First-principles data

Crystal & Symmetry & Functional & Calculated band gap Eg [eV] & experiment \\
\hline
NaBeH3 & Cmcm & DFT (r2SCAN) & 4.8 & - \\
AlAuSe₂ & R3̄m & G0W0 with spin-orbit coupling & 2.2 & - \\
jadeite-type AlNaGe₂O₆ & - & hybrid DFT (HSE06) & 5.4 & - \\
BiAg₂NaO₄ & P2/c & DFT (r2SCAN) & 0.4 & - \\
ZnGeTe₅ & I4̄ & DD-r2SCANH with spin-orbit coupling & 1.0 & - \\
SnInCuTe₄ & I4̄ & r2SCAN+rVV10 & 0.5 & - \\
C49 HfSi2 & Cmcm & r2SCAN+rVV10 & 0.0 & band gap 0 eV (metallic, no gap) \\
FeO & C2/c & PBE0 & 2.9 & - \\
NH4BF4 & P-4 & r2SCAN+rVV10 & 7.8 & - \\
Zn₂SrAs₂ & P3̄m1 & r2SCAN+rVV10 & 0.7 & - \\
AgHgPS4 & Pc & DFT (r2SCAN) & 1.9 & band gap 2.63 eV (optical band gap) \\
Nb₂Mg₄O₉ & P3̄c1 & hybrid DFT (HSE06) & 5.4 & - \\
scheelite-type ZnCaF₄ & - & hybrid DFT (HSE06) & 7.8 & - \\
RuP₄ & C2/c & hybrid DFT (HSE06) & 1.8 & RuP4 (r, CdP4 type, P21/c): band gap 0.38 eV (powder, 300 to 500 K, thermal gap, twice the resistivity activation energy, resistivity vs temperature) \\
BSeCl & Amm2 & hybrid DFT (HSE06) & 2.7 & - \\
HB₄O₅F₃ & P2₁ & hybrid DFT (HSE06) & 10.0 & - \\